cubic CsRbTeI$_{6}$ (space group F$\bar{4}$3m, cubic), [001] axis strained uniaxially by +4.5% / DFT (LDA) / strain energy per atom 3.887 meV/atom / σ (uniaxial, tension positive) 0.704 GPa
trigonal HfNbN$_{2}$ (space group P$\bar{3}$m1, trigonal) / SevenNet-0 (machine-learned potential) / shear modulus (VRH average) 103.1 GPa / polycrystalline Young's modulus (Hill) 277.4 GPa / elastic stiffness c11 400.8 GPa / elastic stiffness c12 240.0 GPa / elastic stiffness c13 226.3 GPa / elastic stiffness c33 512.0 GPa
WC-type niobium(III) nitride, (0001)-plane biaxial strain: +2.25% / DFT (LDA) / lowest ω$_{opt}$(Γ) (< 0 if imaginary) 512.6 cm-1
Nb$_{3}$Se$_{4}$, nanosheet / DFT-PBE / mean nearest-neighbour (NN) spacing 2.632 Å / out-of-plane distance between the outermost atoms 11.28 Å / cell length a 3.319 Å / avg. NN distance at the Nb site (6 neighbors) 2.685 Å
trigonal AgCuBr$_{2}$ (space group P3m1, trigonal) / DFT (LDA) / incompressibility 51 GPa
tetragonal SiGe (space group I$\bar{4}$m2, tetragonal) / DFT-PBE / calculated bandgap energy 0.0 eV [lab value: Si0.5Ge0.5 (alloy, amorphous): optical gap = 1.43 eV (film, hydrogenated a-Si,Ge:H, about 50 at.% Ge, magnetron sputtered, Tauc plot)]
EuSnN2 (space group P3m1) / DFT-PBE / Fermi velocity averaged over the Fermi surface 0.867 10⁵ m/s / maximum atom-resolved spin moment 6.336 Bohr magnetons
Ga$_{2}$SeS, nanosheet / DFT (r2SCAN) (remark: doubtful) / electron affinity (EA) 3.7 eV
orthorhombic K$_{2}$BaSi$_{4}$ (space group Ima2, orthorhombic), [010] axis strained uniaxially by +1.6% / CHGNet 0.3.0 (machine-learned potential) / atomic volume 30 Å³/atom
calcite-type gallium orthoborate (space group R$\bar{3}$c, rhombohedral) / DFT (LDA) / calculated minimum direct band gap 3.636 eV
wurtzite MgO (space group P63mc), -2.4% uniaxial strain along [1-100] / DFT-PBE / atomic volume 12 Å³/atom [lab value: unstrained MgO (Fm-3m): volume = 9.34 Å³/atom (diffraction)]
tetragonal Sr$_{2}$TiRuO$_{6}$ (space group I4/m, tetragonal) / hybrid DFT (HSE06) / magnetic moment 0.2 μ_B/atom
zinc-blende GaN (space group F-43m) / DFT-PBEsol / shear modulus (VRH average) 106.9 GPa / polycrystalline Young's modulus (Hill) 269.7 GPa / elastic stiffness c11 271.1 GPa / elastic stiffness c12 146.8 GPa / elastic stiffness c44 153.8 GPa [lab value: C11 = 285 GPa (4.7 K, picosecond acoustics); GaN (F-43m): Young's modulus = 293 GPa (film, Berkovich nanoindentation), C12 = 149 GPa (film, 515 nm, 295 K, surface Brillouin scattering), C44 = 157.7 GPa (film, 515 nm, 295 K, surface Brillouin scattering); GaN (P63mc): shear modulus = 120 GPa (isotropic average)]
orthorhombic ScTiN$_{2}$ (space group Pmmn, orthorhombic), +2% strain along the [010] axis, no transverse cell relaxation / PET-MAD-S 1.6 (machine-learned potential) / strain energy per atom 5.828 meV/atom / σ (uniaxial, tension positive) 8.827 GPa
cubic PbCaFeBiO$_{6}$ (space group F$\bar{4}$3m, cubic), constrained to the PbCaFeNbO$_{6}$ lattice / AM05+U / magnetic moment 0.4 μ_B/atom
Sn2ZrHfO6 (space group R3m) / DFT-PBE / electron effective mass m* 0.40 m₀
BaSrTiZrO6 (space group F-43m) / DFT-PBE / atomic volume 14 Å³/atom
trigonal ScAlP$_{2}$ (space group P3m1, trigonal) / MS2 / atomic volume 23 Å³/atom
tetragonal KScTi$_{2}$O$_{6}$ (space group P4/mmm, tetragonal) / PET-OMat-S (machine-learned potential) / atomic volume 12 Å³/atom
Ti2GaSeS2 (space group C2), +1.2% uniaxial strain along [010] / DFT-PBE / calculated bandgap energy 0.0 eV
rhombohedral Sn$_{2}$SSe (space group R$\bar{3}$m, rhombohedral) / HSEsol (remark: doubtful: the step to a band edge, which was taken from another method's bands, may not hold here) / calculated bandgap energy 0.0 eV
orthorhombic triiron carbide (space group Pnma, orthorhombic), (001)-plane biaxial strain: -1.6% / revPBE / magnetic moment 1.4 μ_B/atom [lab value: unstrained Fe3C (cementite, Pnma): saturation moment per atom = 1.2 μB (291 K, average per Fe atom at 18 C)]
rhombohedral Ag$_{4}$Rh$_{2}$HgSi (space group R3m, rhombohedral), constrained to the Li$_{4}$Rh$_{2}$HgSi lattice / DFT (r2SCAN) / calculated bandgap energy 0.0 eV
Ge3Si13 (space group Cm), -1.6% biaxial strain in the (001) plane / Tersoff (force field) / atomic volume 20 Å³/atom
monoclinic SnGeSiN$_{4}$ (space group Pm, monoclinic), [100] axis strained uniaxially by -1% / PBE+D3(BJ) (remark: doubtful) / orientationally averaged effective hole mass (harmonic average) 4.000 m₀
rhombohedral VNbSiN (space group R3m, rhombohedral), P = 1.5 GPa / rSCAN / N(E) within ~0.2 eV of E$_{F}$ 0.909 states/eV per atom / Fermi velocity averaged over the Fermi surface 3.052 10⁵ m/s
hexagonal ScHO$_{2}$ (space group P6$_{3}$/mmc, hexagonal) / rev-vdW-DF2 / relative energy vs. the R$\bar{3}$m polymorph 2.08 meV/atom
D03 triiron aluminide / MACE-MPA-0 (machine-learned potential) (remark: without LO-TO splitting) / ω$_{max}$(Γ) 330 cm-1
monoclinic InGa$_{3}$N$_{4}$ (space group Pm, monoclinic), [010] axis strained uniaxially by +1% / PET-OMAD-S (machine-learned potential) / strain energy per atom 0.876 meV/atom / σ (uniaxial, tension positive) 2.248 GPa
bismuth titanium aluminum oxide (Bi2TiAlO6) (space group Fm-3m) / PET-OMat-S (machine-learned potential) / atomic volume 12 Å³/atom
Sn3SiGe2 (space group Imm2), +1% biaxial strain in the (001) plane / GFN1-xTB (tight binding) / strain energy per atom 1.366 meV/atom / average of the two in-plane principal stresses (tension taken as positive) 0.666 GPa
orthorhombic SrTaP$_{2}$Cl (space group Ima2, orthorhombic) / PET-OMAD-S (machine-learned potential) / lowest ω$_{opt}$(Γ) (< 0 if imaginary) -32.41 cm-1